First-principles data

| Compound | Symmetry | Case | Method | Remark | Result | experimental value |
|---|---|---|---|---|---|---|
| NiWO4 | P2/c | +2% biaxial strain in the (010) plane | DFT (r2SCAN) | - | maximum local spin moment 1.674 Bohr magnetons; median optical transition energy E_med 5.706 eV; strain energy per atom 7.164 meV atom⁻¹; avg. in-plane stress (+ = tension) 5.566 GPa | NiWO4 (P2/c): ordered moment 2.25 μB (for Ni, by neutron diffraction, on a single crystal) |
| PuF3 | P63/mmc | - | mBEEF | - | maximum local spin moment 5.051 Bohr magnetons | - |
| MnNF | #31 | - | PBEsol+U | - | maximum local spin moment 2.859 Bohr magnetons | - |
| Hf3Co2Cu2 | #139 | at a pressure of 3 GPa | DFT-PBEsol | doubtful: two programs disagree under PBEsol | maximum local spin moment 0.456 Bohr magnetons | - |
| MgV2O5 | #63 | +1.2% axial strain in the [001] direction | DFT (r2SCAN) | - | maximum local spin moment 1.024 Bohr magnetons; strain energy per atom 0.540 meV atom⁻¹; stress along the uniaxial loading direction (positive for tension) 1.308 GPa | - |
| BaLaFeSnO6 | #7 | antiferromagnetic order between adjacent (001) planes | vdW-DF2 | - | maximum local spin moment 3.958 Bohr magnetons | - |
| SrRuCoO6 | #149 | - | EV93 | - | maximum local spin moment 0.845 Bohr magnetons | - |
| Ce2GeBr2 | #164 | - | HSE06+D3(BJ) | - | maximum local spin moment 0.979 Bohr magnetons | - |
| barium manganese tungstate | #225 | at a pressure of 10 GPa | DFT-PBEsol | - | maximum local spin moment 3.587 Bohr magnetons | Ba2MnWO6 (cubic double perovskite, Fm-3m) at ambient pressure: ordered moment 4.5 μB (for Mn, 2 K, neutron powder diffraction) |
| Gd3Pd20P6 | #225 | - | PBE+U | - | maximum local spin moment 6.900 Bohr magnetons | - |
| C4H12Br4CuN2 | #15 | at a pressure of 6 GPa | HSE06+D3 | - | maximum local spin moment 0.532 Bohr magnetons | - |
| MgMnW2O8 | P2 | spins 120° spiral | PBEsol+U | - | maximum local spin moment 4.583 Bohr magnetons; relative total energy (ferromagnetic start = 0) -6.703 meV per Mn atom | - |
| Li2UO3 | #12 | - | rMS-RPBEl | - | maximum local spin moment 1.982 Bohr magnetons | - |
| Cu3Nb2S8 | #164 | using the Pd3Nb2S8 cell parameters | r²SCAN+D3(BJ) | - | maximum local spin moment 0.343 Bohr magnetons | - |
| TlCrF6 | R-3 | +1.5% biaxial strain in the (0001) plane | SOGGA11-X | - | maximum local spin moment 2.862 Bohr magnetons | - |
| Ca2IrZnO6 | #12 | - | hybrid DFT (HSE06) | - | maximum local spin moment 1.679 Bohr magnetons | - |
| alpha-oxygen | #12 | +2% axial strain in the [010] direction | HSE06+D3 | - | maximum local spin moment 0.831 Bohr magnetons; strain energy per atom -0.137 meV atom⁻¹; stress along the uniaxial loading direction (positive for tension) 0.091 GPa | - |
| MgVO3 | Cmcm | +2.4% biaxial strain in the (100) plane | CAM-B3LYP | - | maximum local spin moment 1.012 Bohr magnetons | - |
| C6H6Cl6FeO9Ru2 | #2 | at a pressure of 1 GPa | hybrid DFT (HSE06) | - | maximum local spin moment 3.546 Bohr magnetons | - |
| nickel phosphorus trisulfide | #12 | - | mBJ | - | maximum local spin moment 1.515 Bohr magnetons | ordered moment 1.05 μB (monoclinic layered honeycomb, for Ni, quoted from earlier experiment) |
| Fe6OF11 | #38 | - | PBE+U | - | maximum local spin moment 4.340 Bohr magnetons | - |
| Na2AlNiO4 | P2/m | at 2 GPa | DFT (r2SCAN) | not the ground state | maximum local spin moment 0.896 Bohr magnetons | - |
| Sr3CaNi4O8 | Pm | - | DFT (r2SCAN) | - | maximum local spin moment 1.636 Bohr magnetons | - |
| CrPtF6 | #2 | antiferromagnetic order between adjacent (001) planes | SOGGA | doubtful: the run may have ended in a false, metastable or unconverged electronic or spin state | maximum local spin moment 2.565 Bohr magnetons | - |
| Rb4MoS4 | #215 | - | DFT (LDA) | - | maximum local spin moment 1.269 Bohr magnetons | - |
| CmO2 | #225 | biaxially strained by -1.5% in the (111) plane | DFT-PBEsol | - | maximum local spin moment 6.029 Bohr magnetons; strain energy per atom 4.160 meV atom⁻¹; avg. in-plane stress (+ = tension) -3.543 GPa | - |
| Cs3RbIr2Cl2Br10 | #25 | at a pressure of 2 GPa | HSE12 | doubtful: the run may have ended in a false, metastable or unconverged electronic or spin state | maximum local spin moment 0.746 Bohr magnetons | - |
| copper(II) hexafluorotitanate | #71 | using the CuZrF6 cell parameters | hybrid DFT (HSE06) | - | maximum local spin moment 0.906 Bohr magnetons | - |
| CuMnGaS3 | P1 | spins parallel | PBEsol+U | - | maximum local spin moment 4.180 Bohr magnetons | - |
| CrGaB2O6 | #148 | under uniaxial strain of +2.25% in the [0001] direction, other dimensions fixed | AK13 | - | maximum local spin moment 2.969 Bohr magnetons | - |
| UFeS3 | #63 | +2.4% axial strain in the [001] direction | hybrid DFT (HSE06) | doubtful: it relaxed to a cell whose proportions differ from the given one's by over 8% | maximum local spin moment 3.541 Bohr magnetons; strain energy per atom 4.346 meV atom⁻¹; stress along the uniaxial loading direction (positive for tension) 2.710 GPa | - |
| MnZnF4 | #30 | - | SOGGA11 | not the ground state | maximum local spin moment 4.649 Bohr magnetons | - |